DFT results

With M06-SX, we obtain for RbCaH3 in Pm-3m an atomic volume of 19 A^3/atom. Measurements on it find a volume of 18.80 Å³/atom (diffraction).

With HSE06, we obtain for MnRh2Al3 in P4/mmm (+2% biaxial strain in the (110) plane) an atomic volume of 14 A^3/atom.

With LDA, we obtain for RuIrNiAl3 in P3m1 an atomic volume of 13 A^3/atom.

With r2SCAN+D3(BJ), we obtain for SbAsTe3 in Cm (remark: doubtful) a mh* (harmonic average over directions) of 0.365 m0.

With LDA, we obtain for In3GaAs4 in Pmm2 an atomic volume of 26 A^3/atom.

Calculations on MgBeZn2S4 in R3m with r2SCAN (remark: doubtful) yield an average lattice thermal conductivity at 300 K of 10.39 W m-1 K-1, a c-axis lattice thermal conductivity at 300 K of 6.472 W m-1 K-1 and an average lattice thermal conductivity of the isotopically pure crystal at 300 K of 10.88 W m-1 K-1.

With optPBE-vdW, we obtain for hexagonal WC an electronic density of states near the Fermi level (within about 0.2 eV) of 0.148 states/eV per atom.

Calculations on Mg2Cd3S5 in R3m (at 2 GPa) with PBEsol (remark: without LO-TO splitting) yield a highest Γ-point phonon frequency of 398 cm-1.